## ScTl2InBr6 (R3), neutral Tl vacancy (site 2 of 2), 30-atom cell
r2SCAN results
avg. 1NN radial relaxation around the defect (+ outward, − inward): -0.004 Å
largest displacement of a host atom: 0.528 Å

## orthorhombic CoGa7N8 (Fmmm, no. 69), near configuration
r2SCAN results
shortest Co···Co pair distance d_min: 2.937 Å

## rhombohedral FeLiO3 (R-3, no. 148), Mn on the Fe site (MnFe), substituted fraction x = 1/8
HSE06 results
remark: doubtful: it includes the strain energy of another functional's geometry
energy of substitution: -0.43 eV

## rock-salt hafnium carbide, Sb on the Hf site (SbHf), substituted fraction x = 1/16
PET-OMat-S (machine-learned potential) results
energy of substitution: 6.36 eV

## tetragonal MgRh5Y4 (P4/mmm, no. 123), neutral Y vacancy (VY) (14-fold site), 40-atom supercell
r2SCAN results
avg. 1NN radial relaxation around the defect (+ outward, − inward): -0.023 Å
largest displacement of a host atom: 0.290 Å

## orthorhombic N3ScY2 (0 1 0) surface (Immm, no. 71), film 7.1 angstroms in thickness
r²SCAN+SOC results
VBM depth below vacuum: 3.32 eV

## huanzalaite (magnesium tungstate)
HSE06 results
calculated largest energy gap near the Fermi level: 4.774 eV
calculated energy of the lowest unoccupied state relative to the highest occupied state: 4.774 eV
observed: band gap 4.06 eV (wolframite, monoclinic)

## KLuO2 (R-3m), (11-20) surface, 8.4 Å film
HSE06 results
calculated energy band gap: 3.22 eV

## β-bismuth tantalate, Ru on the Bi site (RuBi) (site 2 of 2), substituted fraction x = 1/4
HSE06 results
energy of substitution: 2.21 eV

## VIn7Se8 (Cm), far pair
PBEsol+DMFT results
largest lasting magnetic moment of any d shell in the paramagnetic regime: 2.198 Bohr magnetons
max. instantaneous d moment: 2.516 Bohr magnetons

## rhombohedral Nb2RuZr2 (R3m, no. 160)
MS-PBEl results
DOS within ~0.4 eV of E_F: 0.985 states/eV per atom

## HfZr2SiC4 (P3m1)
HSE06 results
length of lattice vector a: 3.454 Å
c-axis length: 11.38 Å
D_calc: 6.170 g cm⁻³
mean nearest-neighbour (NN) spacing: 2.069 Å
shortest interatomic distance: 1.889 Å

## triclinic CoLa4Ni3O10 (P-1, no. 2)
MACE-MPA-0 (machine-learned potential) results
Voigt–Reuss–Hill shear modulus: 33.38 GPa
Hill-averaged Young's modulus: 90.88 GPa
maximum zone-centre vibrational frequency of the computational cell: 556.8 cm⁻¹
ΔE_mix vs. C2/c La2Ni2O5 and C2/c La2Co2O5: -4.270 meV/atom
VRH Poisson's ratio: 0.361
speed of sound (longitudinal, polycrystalline): 4.850 km/s

## orthorhombic BiIn2Te (0 0 1) surface (Cmcm, no. 63), film 15.3 angstroms in thickness
r²SCAN+D4 results
surface energy γ: 0.32 J/m^2

## tetragonal GeNi3Rh4 (1 0 0) surface (I4/mmm, no. 139), film 3.8 angstroms in thickness
vdW-DF-C09 results
work function Φ: 4.92 eV

## tetragonal As5BGa2In2 (I-4m2, no. 119)
HISS results
calculated smallest direct gap: 0.898 eV
directional harmonic mean hole mass ⟨1/m_h*⟩⁻¹: 0.137 m_e

## YNb2O6 (C2/m), (010) surface, 3.8 Å film
r2SCAN results
surface energy γ: 0.84 J/m^2

## LaYAgAl (P4mm), (110) surface, 5.0 Å film
v2-sregTM results
work function Φ: 3.05 eV

## tetragonal FPRhSr (P4/nmm, no. 129), Ga on the Rh site (GaRh), substituted fraction x = 1/8
r2SCAN results
energy of substitution: 1.66 eV

## tetragonal AgC2K (P4/mmm, no. 123), Cd on the Ag site (CdAg), substituted fraction x = 1/8
r2SCAN results
length of lattice vector a: 4.236 Å
c-axis length: 5.292 Å
average distance from the dopant site to its 2 nearest neighbors: 2.031 Å
per-atom volume change ΔV/V_0: -0.840 %

## monoclinic Mo3NbS8 (Cm, no. 8)
rVV10 results
heat of formation: -1.02 eV/atom

## trigonal Mo2S7SeV2 (P3m1, no. 156), neutral Mo vacancy (Vac(Mo)) (site 2 of 2), 36-atom supercell
r²SCAN+D3(BJ) results
DOS within ~0.4 eV of E_F: 0.201 states/eV per atom
spin polarization near the Fermi level: -41.34 %
total spin moment m_s of the cell: 5.836 Bohr magnetons
highest spin magnetic moment among all atomic sites: 0.963 Bohr magnetons

## In3GaP2As2 (R3m), Sn substituting for P (site 1 of 4), 1 in 12
HSE06 results
remark: doubtful: it includes the strain energy of another functional's geometry
energy of substitution: 2.05 eV

## orthorhombic Al3NbPt3Ti (Pmm2, no. 25)
r²SCAN+D3(BJ) results
V/N: 15.2 Å3/atom

## rhombohedral FeLa2LiO6 (R-3, no. 148)
mBEEF results
remark: not the ground state
calculated largest energy gap near the Fermi level: 1.031 eV
calculated energy of the lowest unoccupied state relative to the highest occupied state: 1.031 eV

## Ta2NbMoS8 (Pmm2), Te substituting for S (next to 2 Mo and 1 Ta), 1 in 16
r²SCAN+D3(BJ) results
length of lattice vector a: 3.308 Å
lattice parameter b: 12.45 Å
c-axis length: 5.747 Å
average distance from the dopant site to its 3 nearest neighbors: 2.741 Å
per-atom volume change ΔV/V_0: 2.971 %

## cubic Al12Mn (Im-3, no. 204), Nb on the Mn site (NbMn), substituted fraction x = 1/4
PBEsol results
DOS within ~0.4 eV of E_F: 0.338 states/eV per atom

## monoclinic CuF4Na2 (0 1 0) surface (P21/c, no. 14), film 13.8 angstroms in thickness
r2SCAN results
VBM depth below vacuum: 5.47 eV

## Ba2SrAl2As4 (C2/m), (010) surface, 8.3 Å film
HSE12s results
conduction band minimum below the vacuum level: 2.99 eV

## trigonal Ga3InP3Sb (11-20) surface (P3m1, no. 156), film 4.0 angstroms in thickness
HSE06 results
conduction band minimum below the vacuum level: 3.50 eV

## tetragonal Mg2NbPd3 (P4/mmm, no. 123)
PET-MAD-S 1.6 (machine-learned potential) results
V/N: 15.9 Å3/atom

## SrWO4 (strontium tungstate), (010)-oriented film, ≈12-Å-thick layer with the outermost O substituted by S, indices in the ordered crystal's lattice basis
PBEsol results
calculated energy band gap: 1.90 eV